tetragonal CoSr2O3F (space group P4/nmm); DFT-r2SCAN; cell volume per atom 13.7 Å³/atom
orthorhombic V2Bi3Na3O10 (space group Amm2); r2SCAN+U; cell volume per atom 16.5 Å³/atom
triclinic Re2Te3S (space group P-1); r2SCAN+rVV10; cell volume per atom 24.2 Å³/atom
monoclinic potassium bisulfate (space group P2_1/m); r2SCAN+rVV10; cell volume per atom 13.3 Å³/atom; vs experiment: KHSO4 (Pbca): volume = 13.95 Å³/atom (diffraction)